Simulation summary

crystal & space group & system & functional & remark & result & lab value \\
\hline
AuInBi & P3m1 & (11-20) surface, 7.0 Å film & hybrid DFT (HSE06) & - & calculated band gap 0.00 eV & - \\
tetragonal La$_{2}$Pd$_{4}$BiSb$_{3}$ & No. 115 & Cu$_{Pd}$ (site 2 of 3), on 1 of 16 sublattice sites & hybrid DFT (HSE06) & - & density of states within about 0.4 eV of the Fermi level 0.335 states/eV per atom & - \\
hexagonal diamond Si & No. 194 & Ag$_{Si}$, on 1 of 48 sublattice sites & hybrid DFT (HSE06) & doubtful & calculated widest gap near the Fermi level 0.251 eV; net spin moment of the cell 1 μB & undoped Si (4-layer polytype, P63/mmc): band gap = 1.2 eV (optical transmission) \\
orthorhombic UCoGe & No. 62 & (010) facet, t$_{film}$ = 6.5 Å & DFT (r2SCAN) & - & net moment 0.57 μB per atom & - \\
ScPd2In7 & I4/mmm & neutral C interstitial, 30-atom cell & DFT-PBEsol & - & density of states within about 0.4 eV of the Fermi level 0.355 states/eV per atom & - \\
rhombohedral Sn$_{5}$STe$_{4}$ & No. 166 & (11-20) facet, t$_{film}$ = 8.8 Å & DFT (LDA) & - & electron affinity 4.21 eV & - \\
hexagonal YSc$_{2}$Al$_{6}$ & No. 191 & - & HSE12s & - & calculated band gap 0.00 eV & - \\
CaPtSi & P213 & - & hybrid DFT (HSE06) & - & volume 21.3 Å³ per atom & - \\
trigonal ScIn$_{3}$Al$_{4}$N$_{8}$ & No. 156 & - & BEEF-vdW & - & energy of formation -0.74 eV per atom & - \\
tetragonal MgSnN$_{2}$ & No. 122 & - & MACE-MPA-0+D3(BJ) (machine-learned potential) & - & elastic constant C44 83.85 GPa; Poisson's ratio (Hill average) 0.333; longitudinal speed of sound in a polycrystal 6.529 km/s; transverse speed of sound in a polycrystal 3.267 km/s; elastic Debye temperature 451.6 K & - \\
Ga3PAsSb & P21 & Te substituting for Sb, 1 in 8 & DFT (r2SCAN) & - & lattice constant a 4.071 Å; lattice constant b 6.665 Å; lattice constant c 10.75 Å; mean distance from the doped site to its 4 nearest neighbours 2.717 Å; change in volume per atom 0.712 % & - \\
Sn2SSe3 & Pmn21 & sheet, 2 layers & rev-vdW-DF2 & - & cleavage energy 0.29 J/m² & - \\
monoclinic Bi$_{3}$SeS$_{3}$ & No. 11 & - & DFT (r2SCAN) & - & density of states within about 0.4 eV of the Fermi level 0.257 states/eV per atom & - \\
monoclinic ZrTiSe$_{4}$ & No. 12 & - & rVV10 & - & density of states within about 0.4 eV of the Fermi level 0.297 states/eV per atom & - \\
hexagonal ScPtSn & No. 186 & - & rev-vdW-DF2 & doubtful: it includes the strain energy of another functional's geometry & energy of formation -0.96 eV per atom & - \\
tetragonal Ta$_{2}$WMo & No. 123 & - & PET-MAD-S 1.6 (machine-learned potential) & - & shear modulus (Hill average) 64.89 GPa; Young's modulus (Hill average) 174.1 GPa; elastic constant C11 272.4 GPa; elastic constant C12 136.8 GPa; elastic constant C13 137.8 GPa; elastic constant C33 273.8 GPa & - \\